* OsO$_{4}$ [I-42m], pressure: 4 GPa: rVV10 V/N 13.4 Å^3/atom [experiment: OsO4 (C2) at ambient pressure: volume = 16.43 Å³/atom (diffraction)]
* In$_{5}$GaAs$_{4}$Sb$_{2}$ [C222]: LDA V/N 28.6 Å^3/atom
* Ag$_{3}$SbTe$_{4}$ [I-42m]: r²SCAN V/N 33.2 Å^3/atom
* beta-W, +1.5% (001) biaxial strain: mBEEF V/N 16.0 Å^3/atom [experiment: unstrained W (Pm-3n): volume = 16.42 Å³/atom (diffraction)]
* ZrCuAl2 [Cmcm]: r²SCAN V/N 16.2 Å^3/atom
* LaYPt2 [Amm2], +0.8% biaxial strain in the (001) plane: r2SCAN+SOC V/N 23.8 Å^3/atom
* Cd$_{6}$Zn$_{2}$SSe$_{7}$ [P3m1], +1.5% (0001) biaxial strain: Stillinger-Weber (force field) V/N 26.5 Å^3/atom
* PdSi [Pm-3m]: LAK V/N 14.5 Å^3/atom [experiment: PdSi (Pnma): volume = 14.65 Å³/atom (diffraction)]